DFT results

Calculations on a neutral V_Sr center in tetragonal strontium hafnium titanium oxide Sr2HfTiO6 in I4/m (30-atom supercell, referenced to the pure elements) with MACE-MPA-0 (machine-learned potential) yield a defect formation energy of 8.03 eV.
Calculations on B27 titanium monosilicide with DFT (LDA) yield a density of states within about 0.4 eV of the Fermi level of 0.419 states/eV per atom.
Calculations on a neutral V_Al center in FeSi-type AlPt (32-atom host supercell, Pt-rich regime) with MACE-MPA-0 (machine-learned potential) yield a defect formation energy of 0.09 eV.
Calculations on rhombohedral Ga4TeSe2S in R3m with PBE+D3(BJ) yield a lattice constant a of 3.824 Å and a lattice constant c of 47.53 Å.
With PBE0@PBE, we obtain for the (10-10) surface of CsMgCl3 in P63/mmc (12.5 Å film) a calculated band gap of 7.16 eV. In experiments on bulk CsMgCl3 (P63/mmc), the band gap is 8.5 eV.
Calculations on a (1 1 0)-oriented tetragonal W-Ni compound WNi surface in P4/mmm (5.6 Å thick film) with DFT-PBEsol yield a work function of 4.47 eV.
With DFT-r2SCAN, we obtain for a (1 1 0)-oriented zinc-blende boron phosphide surface in F-43m (11.2 Å thick film) an ionization potential of 5.74 eV.
With PBE+D3(BJ), we obtain for orthorhombic magnesium cadmium lead oxide MgCdPbO4 in Imma (remark: doubtful) a density of states within about 0.4 eV of the Fermi level of 0.046 states/eV per atom.
Calculations on a neutral V_Ge center in tetragonal lanthanum indium tin germanide La4InSnGe4 in P4/m (30 atoms per supercell) with r²SCAN+SOC yield a density of states within about 0.4 eV of the Fermi level of 0.468 states/eV per atom.
Calculations on the (100) surface of Sc5InN6 in C2/m (6.8 Å film) with BLYP (remark: doubtful: it includes the strain energy of another functional's geometry) yield a surface energy of 0.95 J/m².
Calculations on monoclinic TiBr3Cl in C2 with DFT-r2SCAN (remark: doubtful: it includes the strain energy of another functional's geometry) yield an energy of formation of -1.56 eV per atom.
With DFT-PBEsol, we obtain for Ge5Si7 in Cm a shear modulus (Hill average) of 56.76 GPa, a Young's modulus (Hill average) of 138.9 GPa, a Poisson's ratio (Hill average) of 0.223 and a Vickers hardness (empirical estimate) of 8.571 GPa.
With PW91, we obtain for a (1 0 0)-oriented anatase hafnium oxide surface in I41/amd (8.0 Å thick film) an electron affinity of 2.35 eV. Experimentally, HfO2 (phase not stated) has an electron affinity of 2.5 eV.
Calculations on TiSnSe4 in C2/m with PBE+D3(BJ) yield a volume of 23.2 Å³ per atom.
With DFT (LDA), we obtain for a sheet of rhombohedral graphite (C) in R-3m (1 layer) (remark: doubtful) a work function of 4.48 eV. In experiments on C (graphene), the work function is 4.5 eV (monolayer, pristine, undoped).
With DFT-PBEsol, we obtain for a (11-20)-oriented rhombohedral GeSi3C3Sn surface in R3m (8.4 Å thick film) a mean distance to the nearest neighbour of 1.951 Å, a distance between the film's outermost nuclei of 8.680 Å and a shortest distance between two atoms of 1.766 Å.
Calculations on tetragonal Ti-Co-Al compound TiCo2Al in P4/mmm with DFT-PBE yield a net moment of 0.26 μB per atom. Experimentally, TiCo2Al (L2_1, Fm-3m) has a saturation moment per atom of 0.177 μB.
Calculations on a neutral V_O center in cubic MoO3 (molybdenum trioxide) in Pm-3m (32-atom host supercell, O-rich regime) with DFT-r2SCAN yield a defect formation energy of 1.79 eV.
Calculations on RhNi in P-6m2 with LDA (VWN) yield a net moment of 0.66 μB per atom.
Calculations on monoclinic SnGe2SeTe2 in Cm with HSE06@PBE yield a calculated smallest direct gap of 0.632 eV.
With DFT-PBE, we obtain for a (0 0 1)-oriented tetragonal barium hafnium oxide Ba2HfO4 surface in I4/mmm (20.4 Å thick film) an ionization potential of 3.71 eV.
Calculations on a freestanding sheet of GeBiSbTe2Se2 with DFT-PBE (remark: doubtful: the cell and its end members may not have kept one structure) yield an energy of mixing from GeBiSbTe4 and GeBiSbSe4 as such sheets of 17.84 meV/atom.
Calculations on a Mg_Ga center in trigonal GaP (gallium phosphide) in P3m1 (1 out of 18) with DFT (LDA) yield a calculated widest gap near the Fermi level of 1.116 eV and a calculated gap between filled and empty levels of 0.000 eV. Experiment gives undoped GaP (phase not stated) a band gap of 2.3 eV (rounded value).
Calculations on a neutral H_i center in tetragonal magnesium copper oxide MgCuO2 in I41/amd (32-atom supercell, referenced to the pure elements) with DFT (LDA) yield a defect formation energy of -0.30 eV.